DFT results

## titanium mononitride, +1% uniaxial strain along [111]
MEAM (force field) results
lowest zone-centre optic mode frequency (negative when imaginary): 465.6 cm-1

## CrTaC₂ in P4/mmm, No. 123
PET-OMat-S (machine-learned potential) results
lowest zone-centre optic mode frequency (negative when imaginary): 109.8 cm-1

## SbNbC₂ in R3m, No. 160
PBE+D3(BJ) results
lowest zone-centre optic mode frequency (negative when imaginary): 73.51 cm-1

## Mg2CdZnTe4 in R3m
MACE-MPA-0 (machine-learned potential) results
lowest zone-centre optic mode frequency (negative when imaginary): 24.54 cm-1

## ReNi₄ in I4/m, No. 87
PBEsol results
lowest zone-centre optic mode frequency (negative when imaginary): 180.5 cm-1

## cubic titanium monocarbide, +1% uniaxial strain along [001]
PBE results
lowest zone-centre optic mode frequency (negative when imaginary): 490.3 cm-1

## Ba₂AgSb in Fm3̄m, No. 225, -1.5% biaxial strain in the (001) plane
SevenNet-l3i5 (machine-learned potential) results
lowest zone-centre optic mode frequency (negative when imaginary): 56.07 cm-1

## fluorite CdF2 in Fm-3m
PBEsol results
lowest zone-centre optic mode frequency (negative when imaginary): 214.9 cm-1
mean clamped-ion dielectric constant: 2.912
static refractive index n(0) averaged over directions: 1.706
birefringence Δn (ne − no): 0.000
experimental value: electronic permittivity 2.4, refractive index 1.562 (at 589 nm)

## Ta₂TiC₂ in R3̄m, No. 166
PET-OMat-S (machine-learned potential) results
lowest zone-centre optic mode frequency (negative when imaginary): 92.46 cm-1

## In₃PAs₂ in I4̄m2, No. 119, +3% biaxial strain in the (001) plane
SevenNet-l3i5 (machine-learned potential) results
lowest zone-centre optic mode frequency (negative when imaginary): 58.73 cm-1

## SnSSe in C2/m, No. 12
PBE+D3(BJ) results
lowest zone-centre optic mode frequency (negative when imaginary): 61.16 cm-1

## AgTlI₂ in I4/mcm, No. 140, +1% biaxial strain in the (001) plane
PBEsol results
lowest zone-centre optic mode frequency (negative when imaginary): 17.30 cm-1

## LiBaH3 in Pm-3m
PBEsol results
lowest zone-centre optic mode frequency (negative when imaginary): 293.0 cm-1

## Cd3Ag5 in Pm
SevenNet-0 (machine-learned potential) results
lowest zone-centre optic mode frequency (negative when imaginary): 44.65 cm-1

## Mg₂HfSiO₆ in R3, No. 146
SevenNet-0 (machine-learned potential) results
lowest zone-centre optic mode frequency (negative when imaginary): 165.3 cm-1

## TiW in P21/m
rev-vdW-DF2 results
lowest zone-centre optic mode frequency (negative when imaginary): 128.4 cm-1

## In₂Al₃SbAs₄ in Cm, No. 8
MACE-MPA-0 (machine-learned potential) results
lowest zone-centre optic mode frequency (negative when imaginary): 40.66 cm-1

## MgI2 in R-3m, -1.6% biaxial strain in the (0001) plane
PBE+D3(BJ) results
lowest zone-centre optic mode frequency (negative when imaginary): 65.75 cm-1

## InGaAs₂ in P3m1, No. 156
LDA results
lowest zone-centre optic mode frequency (negative when imaginary): 46.01 cm-1

## PtNi₃SiGe₃ in Pm, No. 6
PET-OMat-S (machine-learned potential) results
lowest zone-centre optic mode frequency (negative when imaginary): 86.74 cm-1

## yttrium dialuminide in Fd3̄m, No. 227
WC results
lowest zone-centre optic mode frequency (negative when imaginary): 158.7 cm-1

## rutile germanium oxide, at 6 GPa
PET-MAD-S 1.6 (machine-learned potential) results
lowest zone-centre optic mode frequency (negative when imaginary): 160.3 cm-1

## InGaNAs in Pmm2, No. 25
PBE results
lowest zone-centre optic mode frequency (negative when imaginary): 78.76 cm-1

## CaZn2Si2 in P4/nmm
PET-OMAD-S (machine-learned potential) results
lowest zone-centre optic mode frequency (negative when imaginary): -55.76 cm-1

## In₂PAs in P4̄m2, No. 115
revTPSS results
lowest zone-centre optic mode frequency (negative when imaginary): 53.76 cm-1

## LiFeBiNbO₆ in Pm, No. 6
CHGNet 0.3.0 (machine-learned potential) results
lowest zone-centre optic mode frequency (negative when imaginary): 55.88 cm-1

## InAlBi₂ in Pmmm, No. 47
PET-MAD-S 1.6 (machine-learned potential) results
lowest zone-centre optic mode frequency (negative when imaginary): -26.83 cm-1

## HgZn₂PAs in P4mm, No. 99
PET-OMat-S (machine-learned potential) results
lowest zone-centre optic mode frequency (negative when imaginary): -30.14 cm-1

## perovskite caesium cadmium fluoride, +2.4% shear strain between [001] and [110]
PBE results
lowest zone-centre optic mode frequency (negative when imaginary): 69.15 cm-1
mean clamped-ion dielectric constant: 2.612
static refractive index n(0) averaged over directions: 1.616

## CuIn5Se8 in F-43m
SevenNet-l3i5 (machine-learned potential) results
lowest zone-centre optic mode frequency (negative when imaginary): 27.49 cm-1

## CaCuSe2 in P4/mmm
SevenNet-0 (machine-learned potential) results
lowest zone-centre optic mode frequency (negative when imaginary): 29.14 cm-1

## PtPdSn8 in C222
PET-OMat-S (machine-learned potential) results
lowest zone-centre optic mode frequency (negative when imaginary): 45.66 cm-1